r2SCAN gives rhombohedral Ba2 Bi1 O6 Sc1 in R-3 (remark: doubtful; without LO-TO splitting) an ω_max(Γ) of 713 cm^-1. SevenNet-l3i5 (machine-learned potential) gives hafnon (HfSiO4) (under biaxial strain of -1% in the (110) plane) (remark: without LO-TO splitting) an ω_max(Γ) of 980 cm^-1. Experiment gives unstrained HfSiO4 (I41/amd) a highest zone-centre phonon of 1018 cm⁻¹ (Raman spectroscopy). PET-MAD-S 1.6 (machine-learned potential) gives triclinic Ta1 W8 Zr1 in P-1 (remark: without LO-TO splitting) an ω_max(Γ) of 253 cm^-1. PET-OMat-S (machine-learned potential) predicts that Mg4ZnSe5 in I-4m2 (remark: without LO-TO splitting) has an ω_max(Γ) of 329 cm^-1.